manganese chromite [Fd-3m] / HSE06 / mean atomic volume: 10.7 A^3/atom [experimental value: volume = 10.72 Å³/atom (diffraction)]